Calculated properties

When AsHgInTe in R3m, #160 is calculated with DFT-HSE06, the theoretical band gap is 0.0 eV.

We ran r2SCAN+rVV10 on SrPrEuNbO6 in P-1 (remark: 4f levels left out) and found that its theoretical band gap is 0.4 eV.

When magnesium metaborate in Pbcn, #60 is calculated with DFT-HSE06, the theoretical band gap is 7.1 eV.

We ran DFT-HSE06 on CaV4O6 in Cmcm and found that its theoretical band gap is 0.4 eV.

We ran DFT-r2SCAN on Y5Ge2Sb2 in Cmce (no spin) and found that its theoretical band gap is 0.0 eV.

When CdMgSe2 in P-4m2, #115 is calculated with r2SCANh, the theoretical band gap is 2.6 eV.

We ran DFT-r2SCAN on Pd20CuAu15 in C2/m (no spin) and found that its theoretical band gap is 0.0 eV.

When monoclinic lithium zirconate in C2/c, #15 is calculated with DFT-r2SCAN, the theoretical band gap is 4.5 eV. In the lab, Li2ZrO3 (C2/c) shows a smallest direct gap of 5.5 eV (powder, UV-vis diffuse reflectance).

When BHf2In in P63/mmc, #194 (non-spin-polarized) is calculated with DFT-r2SCAN, the theoretical band gap is 0.0 eV.

When Nd2SnTe in I41/amd, #141 is calculated with DFT-HSE06 (remark: 4f levels left out), the theoretical band gap is 0.0 eV.

We ran DFT-HSE06 on BaCaN8V4 in P-31m, #162 and found that its theoretical band gap is 2.3 eV.

When tetragonal lead tin fluoride is calculated with DFT-HSE06, the theoretical band gap is 4.2 eV. Experiment gives PbSnF4 (fluorite, Fm-3m) a band gap of 3.5 eV (quenched to room temperature).

We ran DFT-HSE06 on AsBa4BiO in I4mm, #107 and found that its theoretical band gap is 1.1 eV.

When CoO6Y3 in Cmc21, #36 is calculated with r2SCAN+rVV10, the theoretical band gap is 1.0 eV.

When Ge2Se3 in R-3m is calculated with DFT-r2SCAN, the theoretical band gap is 0.0 eV. Measurements on Ge2Se3 (amorphous) find an optical gap of 1.8 eV.

We ran GW (G0W0@r2SCAN) on C3Ca3CoN3 in P63/m, #176 (start: r²SCAN) and found that its theoretical band gap is 2.1 eV.